Simulation summary

W2GeSi3 (Amm2), -1.5% biaxial strain in the (100) plane / GGA-PBE / average volume per atom 13.7 Å³ per atom
LaScO3 (P3m1) / MACE-MPA-0+D3(BJ) (machine-learned potential) / average volume per atom 13.9 Å³ per atom; vs experiment: LaScO3 (Pnma): volume = 13.31 Å³/atom (diffraction)
ordered AlSb0.25As0.75 (P-43m), -3% uniaxial deformation along [001] / GGA-PBE / average volume per atom 24.9 Å³ per atom
MgCu2O3 (P3m1), at 16 GPa / GGA-PBE / average volume per atom 10.8 Å³ per atom; vs experiment: MgCu2O3 (Pmmn) at ambient pressure: volume = 9.94 Å³/atom (diffraction)
BiRuO3 (R3c) / SevenNet-l3i5 (machine-learned potential) / average volume per atom 12.8 Å³ per atom
Al2ZrO5 (Cmcm) / r²SCAN / average volume per atom 11.1 Å³ per atom
Na3As-type Rb3As, (0001) plane strained biaxially by +2% / PBE+D4 / average volume per atom 46.4 Å³ per atom
Na2ZnPbO4 (I-4m2), at 3 GPa / MACE-MPA-0 (machine-learned potential) / average volume per atom 12.1 Å³ per atom